Simulation summary

Q: What does DFT-PBEsol give for tetragonal ScPd6Sb (space group P4/mmm) (+2.4% biaxial strain in the (100) plane)?
A: The cell volume per atom is 16.1 Å3/atom.

Task: estimate the DFT-PBEsol result for tetragonal manganese sulfide (space group P42/mnm) (at 7.5 GPa).
Answer: lattice parameter a 6.532 angstrom, c 3.165 angstrom, ρ 4.279 g/cm^3, mean nearest-neighbour distance 2.202 angstrom, shortest Mn–X distance (X in the first shell) 2.202 angstrom and distance from Mn to its farthest first-shell neighbor 2.210 angstrom
Experimentally, MnS (Fm-3m) at ambient pressure has a density of 4 g/cm³ (green form).

Q: What does MS-PBEl give for orthorhombic Ga5PAs3Sb (space group Imm2)?
A: The cell volume per atom is 23.8 Å3/atom.

Task: estimate the DFT-r2SCAN result for rhombohedral MnIn2SnO6 (space group R3) (+3% biaxial strain in the (10-10) plane, other dimensions held).
Answer: largest local magnetic moment (spin contribution) 4.550 μ_B, strain energy 22.71 meV/atom and mean in-plane stress (negative in compression) 9.506 GPa

Q: What does DFT-HSE06 give for trigonal Ir7RhNi2 (space group P3m1)?
A: The cell volume per atom is 13.4 Å3/atom.

Task: estimate the PET-OMat-S (machine-learned potential) result for Cd5SnS5Se (space group Pm).
Answer: bulk modulus 60 GPa

Task: estimate the DFT-r2SCAN result for tetragonal MnCo2Tl3 (space group P4/mmm).
Answer: lattice parameter a 3.261 angstrom, c 10.26 angstrom, ρ 11.97 g/cm^3 and mean nearest-neighbour distance 2.832 angstrom

Task: estimate the r2SCAN+SOC result for cubic NaAu3VTe4 (space group P-43m).
Answer: N(E) within ~0.2 eV of E_F 0.318 states/eV per atom, largest local magnetic moment (spin contribution) 1.583 μ_B and maximum absolute m_orb over all atomic sites 0.044 μ_B

Task: estimate the DFT-r2SCAN result for hexagonal Ti5Ge3O (space group P63/mcm).
Answer: cell volume per atom 14.1 Å3/atom

Q: What does DFT (LDA) give for MoRu6Co (space group Cmm2)?
A: The N(E) within ~0.2 eV of E_F is 0.980 states/eV per atom.

Task: estimate the r2SCAN+D3(BJ) result for Hf2ZrSe4Te2 (space group P-3m1) (+1.5% biaxial strain in the (0001) plane).
Answer: lattice parameter a 3.887 angstrom, c 19.04 angstrom, ρ 6.794 g/cm^3, mean nearest-neighbour distance 2.731 angstrom, shortest Se–X distance (X in the first shell) 2.667 angstrom and distance from Se to its farthest first-shell neighbor 2.712 angstrom

Q: What does rev-vdW-DF2 give for trigonal In3Se2S (space group P3m1) (at 3 GPa)?
A: The cell volume per atom is 26.4 Å3/atom.

Task: estimate the DFT-PBEsol result for monoclinic Gd2Mn2O7 (space group C2/m) (-3.6% uniaxial strain along [100]).
Answer: cell volume per atom 14.4 Å3/atom

Q: What does DFT-HSE06 give for PtNi7 (space group P-6m2)?
A: The N(E) within ~0.2 eV of E_F is 0.393 states/eV per atom, the spin polarisation near the Fermi level is -45.04 % and the largest local magnetic moment (spin contribution) is 0.899 μ_B.

Q: What does DFT-r2SCAN give for tetragonal RuPt6Ni (space group P4/mmm) (on the lattice of RuIr6Ni)?
A: The mean nearest-neighbour distance is 2.675 angstrom and the average Pt-site bond length (12 nearest neighbors) is 2.688 angstrom.

Q: What does HSEsol give for trigonal NiPd3InBi (space group P3m1)?
A: The calculated band-gap energy is 0.00 eV.

Q: What does PET-OMAD-S+D3(BJ) (machine-learned potential) give for monoclinic Sc4SeSTe4 (space group Pm)?
A: The minimum optical phonon frequency ω_min at the Γ point (imaginary modes negative) is 64.95 cm⁻¹.

Q: What does DFT-r2SCAN give for tetragonal LiCuHgSiS4 (space group I-4) (remark: doubtful: two programs disagree under PBEsol)?
A: The harmonic mean of the directional hole effective masses is 3.533 m_e.

Task: estimate the LAK result for rhombohedral calcium orthotellurate (space group R-3).
Answer: harmonic mean of the directional hole effective masses 2.401 m_e

Q: What does DFT-HSE06 give for trigonal Hg2CdSeTe2 (space group P3m1)?
A: The calculated band-gap energy is 0.20 eV.

Q: What does MS2 give for hexagonal TaNb2WTe8 (space group P-6m2)?
A: The N(E) within ~0.4 eV of E_F is 0.613 states/eV per atom.

Q: What does mBJ give for monoclinic PbGe3O8 (space group C2/m) (on the lattice of SnGe3O8)?
A: The calculated smallest direct gap is 2.394 eV.

Task: estimate the DFT (LDA) result for Mg2GeO4 (space group C2/m).
Answer: cell volume per atom 9.8 Å3/atom
In experiments on Mg2GeO4 (Fd-3m), the volume is 10.01 Å³/atom (diffraction).

Q: What does DFT-PBEsol give for triclinic TlIBr6 (space group P-1)?
A: The E_f is -0.45 eV atom⁻¹.